| Formula | Space group | Case | Method | Remark | net magnetic moment μ [Bohr magnetons per atom] | observed |
|---|---|---|---|---|---|---|
| L10 CoPt | P4/mmm | -0.75% biaxial strain in the (001) plane | HSE03 | doubtful: the run may have ended in a false, metastable or unconverged electronic or spin state | 1.3 | unstrained CoPt (P4/mmm): net moment 1.2 μB/atom |
| orthorhombic Au5Cr3 | Cmmm, no. 65 | under 4 GPa pressure | r2SCAN | not the ground state | 1.6 | - |